First-principles data

RbIn2SbO6 (space group C2/m) by DFT (r2SCAN) => volume 18.2 Å³ per atom
tetragonal Ba2CoF6 (space group I4/mmm) by PBEsol+U+V => d share of the valence-band top by PBEsol+U+V 46 %, mean U by linear response 7.09 eV, mean V to the ligands by linear response 1.32 eV
trigonal Na3LuF6 (space group P-31c) by DFT (r2SCAN) => density 4.29 g/cm³, cohesive energy 4.78 eV/atom
cubic CaGdMg2 (space group Fm-3m) by DFT (PBE) => volume 29.6 Å³ per atom
triclinic (As4S4)(SI2) (space group P1) by r²SCAN+D4 => net moment 0.00 μB per atom
Na5Fe3Ru2O10 (space group C2/m) by DFT (r2SCAN) => density 5.06 g/cm³, energy above competing phases 44 meV/atom, cohesive energy 4.60 eV/atom, states at Fermi level 0.16 per eV per atom
tetragonal Na2AgBr3 (space group P4/nmm) by hybrid DFT (HSE06) => calculated least direct gap 4.32 eV
Ba3Al2Si2 (space group Immm) by DFT (PBE) => volume 31.5 Å³ per atom [measured: volume = 29.86 Å³/atom (diffraction)]